Calculated properties

The (100) surface of Al5NP3As (Imm2) (5.6 Å film) was studied in PBEsol, where its work function φ equals 5.11 eV. Co substituting for Ni in PdNiF6 (R-3) (1 in 4) was studied in r²SCAN, where its net μ_spin per cell equals 9 μ_B and its maximum local spin moment equals 2.750 μ_B. LaPd (P21/m, #11) was studied in LDA, where its V/N equals 23.8 Å^3/atom. Within DD-RSH-CAM, the point defect Ru_Ta in M'-YTaO4 (substituted fraction x = 1/4) is found to have a calculated width of the largest electronic gap close to E_F of 4.594 eV, a calculated energy separation between the highest filled and lowest empty states of 4.594 eV and a net μ_spin per cell of 3 μ_B. Measurements on YTaO4 (P2/c) find an optical gap of 5.1 eV (at an unstated temperature, from absorption and luminescence, on a powder). The neutral point defect V_Pd (next to 4 Mg, 6 Pd and 4 Sc) in MgSc2Pd3 (P4/mmm, #123) (24-atom simulation cell, with respect to the elemental phases) was studied in r2SCAN+rVV10 (remark: doubtful: it includes the strain energy of another functional's geometry), where its defect formation enthalpy ΔH_f equals 2.07 eV. Within LDA, the (11-20) face of KClF2 (R-3m, #166) (13.0 Å slab) is found to have a CBM depth below vacuum of 3.38 eV. Within MVS, Ba2FeNbO6 (Fm-3m, #225) (remark: not the ground state) is found to have a maximum local spin moment of 4.144 μ_B. The point defect Co_Ni in Mn2Rh9Ni (P4/mmm, #123) (substituted fraction x = 1/4) was studied in MACE-MPA-0 (machine-learned potential), where its ΔE_sub equals 0.08 eV. The (010) face of laurionite-type HPbOI (6.3 Å slab) was studied in vdW-DF-C09 (remark: doubtful: it includes the strain energy of another functional's geometry), where its surface formation energy equals 0.49 J m-2. S substituting for Cl (site 3 of 3) in a sheet of VNICl3 (5.56% S) was studied in PBEsol (remark: doubtful), where its CBM depth below vacuum equals 6.14 eV. Within PBEsol, the (100) surface of PtPd5 (C2/m) (4.5 Å film) is found to have a near-Fermi-level density of states (DOS, window half-width ≈ 0.2 eV) of 2.197 states/eV per atom. The point defect O_N (site 1 of 3) in TaW4N5 (P-6m2, #187) (substituted fraction x = 1/20) was studied in PBEsol, where its near-Fermi-level density of states (DOS, window half-width ≈ 0.4 eV) equals 0.437 states/eV per atom.